Calculated properties

compound & symmetry & case & functional & result & expt. \\
\hline
hcp Ni & P63/mmc & at 4.5 GPa & LDA & density of states within about 0.2 eV of the Fermi energy 1.965 states/eV per atom; average Fermi velocity 2.006 10⁵ m/s; spin polarization around the Fermi energy -82.37 %; largest local magnetic moment (spin contribution) 0.596 μB & Ni (Fm-3m) at ambient pressure: ordered moment 0.6 μB (for Ni, reduced to saturation at 0 K) \\
PtNi$_3$SiGe$_3$ & Pm & - & SCAN & density of states within about 0.2 eV of the Fermi energy 0.310 states/eV per atom & - \\